First-principles data

Q: What does GLLB-SC give for orthorhombic YSc2In2N5 (Immm)?
A: The electron effective mass is 0.73 m₀.

Q: What does PBEsol+D3(BJ) give for Li4H4SeSO10 (P1) (-0.5% uniaxial strain along [100])?
A: The calculated minimum direct energy gap is 4.259 eV.

Q: What does DFT-PBE give for hexagonal TaNbC2 (P-6) (biaxial ε_∥ = -3%, (10-10) plane)?
A: The density of states within about 0.4 eV of the Fermi energy is 0.568 states/eV per atom.

Q: What does DFT-PBEsol give for orthorhombic EuH2 (Pnma) (biaxial ε_∥ = -0.75%, (001) plane)?
A: The magnetic moment is 2.33 μB per atom.

Q: What does DFT (LDA) give for face-centered cubic Pd?
A: The density of states within about 0.2 eV of the Fermi energy is 2.066 states/eV per atom, the mean magnitude of the group velocity on the Fermi surface is 3.055 10⁵ m/s, the polycrystalline shear modulus in the Voigt-Reuss-Hill approximation is 54.41 GPa, the isotropic Young's modulus in the Voigt–Reuss–Hill (VRH) scheme is 151.1 GPa, the elastic stiffness coefficient c11 is 268.7 GPa and the elastic stiffness coefficient c12 is 205.9 GPa.
In the lab, it shows a shear modulus of 46.15 GPa (cubic, 298 K), a Young's modulus of 112 GPa, a C11 of 227.1 GPa (fcc, 298 K) and a C12 of 176.1 GPa (fcc, 0 K).

Task: estimate the r²SCAN+D3(BJ)-ATM result for orthorhombic LiTaTeO6 (Imma).
Answer: calculated VBM–CBM gap 3.09 eV

Task: estimate the DFT (LDA) result for trigonal TiCrAlC (P3m1).
Answer: density of states within about 0.4 eV of the Fermi energy 0.615 states/eV per atom

Q: What does DFT-PBEsol give for monoclinic ZrWMo2N4 (P2/m)?
A: The ΔE_f is -0.84 eV atom⁻¹.

Task: estimate the Tersoff (force field) result for hexagonal SiO2 (P6_222) (biaxial ε_∥ = -1%, (0001) plane).
Answer: strain-induced change in total energy 0.927 meV/atom and direction-averaged in-plane stress σ_ip (positive for tension) -1.037 GPa

Task: estimate the DFT-PBEsol result for hexagonal YCuAl (P-62m).
Answer: atomic volume 18.5 A^3/atom

Task: estimate the PET-MAD-S 1.6 (machine-learned potential) result for rhombohedral SrHgTe2 (R-3m).
Answer: atomic volume 33.2 A^3/atom

Q: What does WC give for B1 ScSe ([111] axis strained uniaxially by +2.4%)?
A: The atomic volume is 20.2 A^3/atom.
When unstrained ScSe (Fm-3m) is measured, the volume is 20.09 Å³/atom (diffraction).

Task: estimate the PET-OMat-S (machine-learned potential) result for Mo3Ru3Ge2Si (P-6).
Answer: lowest q = 0 optical phonon frequency ν_opt (minus sign if imaginary) 55.77 cm-1

Q: What does PBE+U give for MnNiF4 (Cmmm) (-0.8% uniaxial strain along [100])?
A: The magnetic moment is 0.50 μB per atom.

Q: What does PET-MAD-S 1.6 (machine-learned potential) give for Ti3NiSi4 (Pm) (+1% biaxial strain in the (001) plane)?
A: The strain-induced change in total energy is 1.893 meV/atom and the direction-averaged in-plane stress σ_ip (positive for tension) is 2.024 GPa.

Q: What does DFT-PBE give for rhombohedral NaLiSb2F12 (R-3m) (biaxial ε_∥ = -0.8%, (10-10) plane)?
A: The electron effective mass is 0.98 m₀.